First-principles data

rutile ZnF$_2$
functional: DFT (PBE)
volume: 12.2 Å³/atom
measured: volume = 11.56 Å³/atom (diffraction)

YSc$_4$InN$_6$ (space group C2/m, #12)
functional: PET-OMAD-S (machine-learned potential)
volume: 11.9 Å³/atom

AgIn (space group P4/mmm, #123), started as Cmmm
functional: PBEsol+SOC
density of states within about 0.2 eV of the Fermi level: 0.344 states/eV per atom
mean Fermi velocity: 12.72 10⁵ m/s

Si$_3$C$_2$Ge (space group Imm2, #44), -1.5% biaxial strain in the (001) plane
functional: DFT (PBEsol)
longest distance from Ge to its first shell of neighbours: 2.375 Å
strain normal to the (001) plane: 1.136 %

BaFe$_2$TiO$_6$ (space group R3, #146)
functional: PET-OMat-S (machine-learned potential)
shear modulus (Hill average): 55.90 GPa
Young's modulus (Hill average): 147.4 GPa
elastic constant C11: 254.5 GPa
elastic constant C12: 100.0 GPa
elastic constant C13: 73.74 GPa
elastic constant C33: 222.0 GPa

Li$_2$NaPb (space group Fm$\bar{3}$m, #225)
functional: DFT (PBEsol)
density of states within about 0.2 eV of the Fermi level: 0.420 states/eV per atom
mean Fermi velocity: 6.498 10⁵ m/s

La$_2$RuTiO$_6$ (space group Fm$\bar{3}$m, #225)
functional: SevenNet-l3i5 (machine-learned potential)
energy of formation: -2.65 eV/atom

wurtzite CdTe, started as wurtzite
functional: B3LYP
calculated band gap: 1.66 eV
measured: CdTe (P63mc): band gap = 1.47 eV (film, UV-Vis absorption)

NiO (space group Fm$\bar{3}$m, #225), -1% biaxial strain in the (110) plane
functional: rigid-ion Morse (force field)
energy relative to the unstrained cell: 2.270 meV/atom
mean in-plane stress, positive in tension: -4.013 GPa

MgZnO$_2$ (space group P3m1, #156), P3m1 order with 17% unlike pairs
functional: rigid-ion Morse (force field)
volume: 11.8 Å³/atom

ThCu$_2$ (space group P6/mmm, #191)
functional: r2SCAN meta-GGA
density of states within about 0.2 eV of the Fermi level: 0.648 states/eV per atom
mean Fermi velocity: 4.361 10⁵ m/s

Ga$_3$AlP$_2$As$_2$ (space group I2$_1$2$_1$2$_1$, #24)
functional: PET-OMat-S (machine-learned potential)
energy of formation: -0.41 eV/atom

hexagonal GeSb$_4$Te$_7$, -0.5% uniaxial strain along [0001]
functional: HSE06@PBE
remark: doubtful: the step to a band edge, which was taken from another method's bands, may not hold here
calculated band gap: 0.25 eV
measured: GeSb4Te7 (amorphous): optical gap = 0.5 eV (film, optical transmission)

Os$_4$Cd$_3$Si$_3$ (space group C2/m, #12)
functional: DFT (PBEsol)
energy of formation: 0.06 eV/atom

Mo$_4$S$_4$SeTe$_3$ (space group Pm, #6), +0.5% biaxial strain in the (001) plane
functional: PET-OMat-S+D3(BJ) (machine-learned potential)
volume: 20.8 Å³/atom

La$_7$Mn$_2$Zn (space group P4/mbm, #127)
functional: DFT (PBE)
net moment: 0.00 μB/atom

CaAu$_2$ZrSn$_2$ (space group R3m, #160)
functional: SevenNet-l3i5 (machine-learned potential)
energy of formation: -0.65 eV/atom

GaB$_5$N$_4$P$_2$ (space group P3m1, #156)
functional: PET-MAD-S 1.6 (machine-learned potential)
remark: doubtful: it includes the strain energy of another functional's geometry
energy of formation: -0.07 eV/atom

InPb$_3$ (space group Fm$\bar{3}$m, #225)
functional: PET-OMat-S (machine-learned potential)
lowest optical phonon at the zone centre (negative if imaginary): 43.99 cm⁻¹

Na2Bi2S3Se (space group Imm2), -3.6% uniaxial strain along [010], other dimensions held
functional: DFT (PBE)
calculated band gap: 0.57 eV

Pb$_2$ZrHfO$_6$ (space group Amm2, #38)
functional: DFT (PBEsol)
volume: 14.3 Å³/atom

Ge$_2$NF (space group Aem2, #39), at 3 GPa
functional: rev-vdW-DF2
calculated smallest direct gap: 0.480 eV

Ag$_3$Au$_5$ (space group I4/mmm, #139), -1% biaxial strain in the (110) plane
functional: DFT (PBE)
energy relative to the unstrained cell: 1.013 meV/atom
mean in-plane stress, positive in tension: -0.973 GPa

W$_2$MoSi$_6$ (space group C222, #21), +0.5% uniaxial strain along [001]
functional: DFT (PBE)
volume: 13.6 Å³/atom